We ran r2SCAN on rocksalt CHf in No. 225 and found that its compression modulus is 253 GPa. As measured, CHf (Fm-3m) has a bulk modulus of 242 GPa (room-temperature experiment of Brown et al. 1966).
When zinc-blende GaP in F-43m is calculated with PBEsol, the compression modulus is 85 GPa. In experiments on it, the bulk modulus is 89 GPa (cubic).
When Ni3RuSi8 in No. 65 is calculated with SevenNet-0 (machine-learned potential), the compression modulus is 138 GPa.
We ran LDA on Al3As2P in No. 44 and found that its compression modulus is 79 GPa.
When Al2MgO4 spinel is calculated with PBEsol, the compression modulus is 192 GPa. In the lab, it shows a bulk modulus of 203.1 GPa (spinel, isotropic polycrystalline average).
We ran SevenNet-l3i5 (machine-learned potential) on Cu2In2S3Se in No. 5 and found that its compression modulus is 62 GPa.
When Mg3PbS2Se2 in No. 65 is calculated with PET-OMat-S (machine-learned potential), the compression modulus is 60 GPa.
When Ga4PAs2Sb in P3m1 is calculated with r2SCAN, the compression modulus is 68 GPa.